Calculated properties

| Compound | Space group | Case | Method | Remark | Calculated band gap [eV] | lab value |
|---|---|---|---|---|---|---|
| (0 1 0)-oriented PbSi2Ge3 surface | Imm2 | 18.3 Å thick | r2SCAN | - | 0.00 | - |
| erlichmanite (osmium(IV) sulfide) | - | (0 0 1) face, 11.2 Å thick | PBEsol | - | 0.39 | bulk OsS2 (Pa-3): optical gap 2.0 eV (300 K, direct) |
| (1 0 0)-oriented α-cristobalite silicon(IV) oxide surface | - | 5.0 Å thick | PBE0@PBE | - | 8.50 | bulk SiO2 (amorphous, fused silica): band gap 9.0 eV (298 K) |
| Bi3SbSe4Te2 | - | two-dimensional (2D) nanosheet | PBE0@PBE | - | 2.02 | - |
| PbCl2 | - | sheet | PBEsol | - | 2.94 | - |
| rock-salt gallium mononitride | Fm-3m | - | PBEsol | - | 0.54 | GaN (wurtzite, P63mc): band gap 3.4 eV (optical) |
| 1T-platinum(IV) selenide | P-3m1 | two-dimensional (2D) nanosheet, 2-layer slab | PBE+D3(BJ) | - | 0.19 | PtSe2 (1T bilayer, P-3m1): band gap 0.62 eV (few layers, film, 2 layers, scanning tunneling spectroscopy) |
| (0 1 0)-oriented ordered Ga0.75Al0.25As surface | Cm | 7.9 Å thick | PBE | - | 1.55 | Ga0.75Al0.25As (alloy, F-43m): band gap 1.81 eV (film, 300 K, direct, reflectivity) |
| sphalerite-type cadmium(II) telluride | - | - | PBE+D3(BJ) | - | 0.61 | band gap 1.5 eV (bulk) |
| (1 0 0)-oriented Ga3P2As surface | I-4m2 | 3.9 Å thick | HSE06@PBE | - | 2.50 | - |
| Sb2Te3 | R-3m | sheet, 1 layer | HSE06 | - | 1.02 | bulk Sb2Te3 (tetradymite, R-3m): band gap 0.3 eV (298 K) |
| Sn3S2Se | Fmmm | - | r2SCAN+rVV10 | - | 0.00 | - |
| (0 1 0)-oriented Fe3Al2Si3 surface | P-1 | 11.8 Å thick | PBEsol | - | 0.00 | bulk Fe3Al2Si3 (P-1): band gap 0.18 eV (polycrystal, Arrhenius plot of resistivity) |
| barium selenite (BaSeO3) | P21/m | - | PBEsol | doubtful | 3.71 | - |
| Te2GeO6 | P21/c | - | PBEsol | - | 3.69 | - |
| HfTiS4 | Cmmm | (010) surface, 12.6 Å film | r2SCAN | doubtful: the gap is so narrow that the bands may be crossed or inverted | 0.09 | - |
| ordered Ge0.5Si0.5O2 | Pmn21 | - | LAK | - | 4.02 | - |
| (0001)-oriented ilmenite-type zinc metatitanate surface | R-3 | 9.2 Å thick | HSE06 | - | 4.90 | bulk ZnTiO3 (R-3): band gap 3.1 eV |
| Cs2SnI6 | Fm-3m | - | HSE06+D3(BJ) | - | 0.71 | - |
| Pd3Ni3Ge2Si | Pm | - | PBE | - | 0.00 | - |
| CdPbSSe | R3m | - | HSE06@PBE | - | 1.05 | - |
| (11-20)-oriented CuNiSeTe surface | R3m | 3.7 Å thick | BLYP | - | 0.00 | - |
| stannous selenide (SnSe) | - | slab cut parallel to the (110) plane, thickness of about 11 Å, with substitution of the outermost Se by Te | PBE | - | 0.00 | - |
| (1 1 0)-oriented rock-salt lead monoselenide surface | - | 13.1 Å thick | HSE06@PBE | - | 1.15 | bulk PbSe (Fm-3m): band gap 0.27 eV (powder, diffuse reflectance) |